Calculated properties

## Hf$_{2}$Ta$_{2}$TeSe (No. 74)
DFT (LDA) results
theoretical band gap: 0.0 eV

## Ta6WMo (I4/mmm)
hybrid DFT (HSE06) results
theoretical band gap: 0.0 eV

## CaGeO$_{3}$ perovskite (No. 62), (100) slab, 8.0-Å-thick slab
r2SCAN+rVV10 results
theoretical band gap: 2.5 eV

## Ta$_{8}$Zn, (110) film, roughly 14 Å in thickness, outermost Ta sites occupied by Zr
hybrid DFT (HSE06) results
theoretical band gap: 0.0 eV

## Ba$_{2}$Ga$_{2}$Al$_{2}$Se$_{5}$S$_{3}$ (No. 1)
hybrid DFT (HSE06) results
theoretical band gap: 3.2 eV

## SrRuNiO$_{6}$ (No. 149)
PBEsol+DMFT results
theoretical band gap: 0.0 eV

## Li6TaBiO8 (Fmm2)
hybrid DFT (HSE06) results
theoretical band gap: 3.9 eV

## K2PbSSe (P21/m), (010) surface, 6.5 Å film
hybrid DFT (HSE06) results
theoretical band gap: 2.8 eV

## FeCo$_{2}$SiGe (No. 51)
PBEsol+DMFT results
theoretical band gap: 0.0 eV

## Rh$_{3}$Sn$_{4}$, (100) film, with a thickness of about 12 Å
hybrid DFT (HSE06) results
theoretical band gap: 0.0 eV

## La$_{3}$Ag$_{2}$Zn (No. 123), (110) slab, 10.6-Å-thick slab
hybrid DFT (HSE06) results
theoretical band gap: 0.0 eV

## KLiCu$_{2}$Cl$_{4}$ (No. 23)
HISS results
theoretical band gap: 4.4 eV

## AlIn$_{5}$Ga$_{6}$O$_{18}$ (No. 1)
hybrid DFT (HSE06) results
theoretical band gap: 3.6 eV

## CdZnSSe (Pmn21), (110) surface, 14.0 Å film
HISS results
theoretical band gap: 2.9 eV
experimental value: Cd0.5Zn0.5S0.5Se0.5 (wurtzite, P63mc): band gap = 2.45 eV (film, 300 K, optical transmission)

## Ta$_{4}$Mo$_{3}$ (No. 166), (0001) slab, 13.1-Å-thick slab
hybrid DFT (HSE06) results
theoretical band gap: 0.0 eV

## In$_{3}$BiTe$_{4}$ (No. 139), (100) slab, 15.6-Å-thick slab
DFT (r2SCAN) results
theoretical band gap: 0.0 eV